{"compound": "CsGdCdSe₃ (cesium gadolinium cadmium selenide)", "space_group": "Cmcm, orthorhombic", "method": "DFT (r2SCAN)", "maximum local spin moment [μ_B]": 7.014}
{"compound": "Ta₂VO₆ (tantalum vanadium oxide)", "space_group": "C2/m, monoclinic", "system": "(0 1 0) face, 3.7 Å film", "method": "DFT (r2SCAN)", "maximum local spin moment [μ_B]": 2.217}
{"compound": "Cu₃P₂O₈", "space_group": "R3, rhombohedral", "method": "TASK", "remark": "not the ground state", "maximum local spin moment [μ_B]": 0.681, "observed": "Cu3P2O8 (P-1): ordered moment = 0.68 μB (for Cu)"}
{"compound": "Fe₃CuSb₄Te₄", "space_group": "Pm, monoclinic", "method": "hybrid DFT (HSE06)", "remark": "not the ground state", "maximum local spin moment [μ_B]": 2.959}
{"compound": "MgFeF₄ (magnesium iron fluoride)", "space_group": "C2/c, monoclinic", "system": "(0 0 1) face, 3.6 Å film", "method": "r2SCAN+rVV10", "maximum local spin moment [μ_B]": 3.523}
{"compound": "MgMnSi (magnesium manganese silicide)", "space_group": "P4/nmm, tetragonal", "system": "(1 0 0) face, 7.6 Å film", "method": "hybrid DFT (HSE06)", "remark": "doubtful: the result may owe much to the strain of another method's geometry", "maximum local spin moment [μ_B]": 3.730}
{"compound": "Cs₂MoOF₅", "space_group": "I4mm, tetragonal", "system": "(1 0 0) face, 6.4 Å film", "method": "r2SCAN+D3(BJ)", "maximum local spin moment [μ_B]": 0.522}
{"compound": "Co5Pt4", "space_group": "I4/mmm", "method": "hybrid DFT (HSE06)", "maximum local spin moment [μ_B]": 2.330}
{"compound": "Ba₂MnAs₂O₈", "space_group": "P1̄, triclinic", "method": "DFT (r2SCAN)", "maximum local spin moment [μ_B]": 4.304}
{"compound": "orthorhombic CaFeO₃", "system": "(1 0 0) face, 10.5 Å film", "method": "hybrid DFT (HSE06)", "maximum local spin moment [μ_B]": 3.534}
{"compound": "MgCu₂P₂O₈", "space_group": "P1, triclinic", "method": "r2SCAN+D4", "maximum local spin moment [μ_B]": 0.724}
{"compound": "LaMnSbO₆", "space_group": "P312, trigonal", "method": "r2SCAN+SOC", "maximum local spin moment [μ_B]": 2.801, "maximum on-site orbital magnetic moment (absolute value) [μ_B]": 0.018}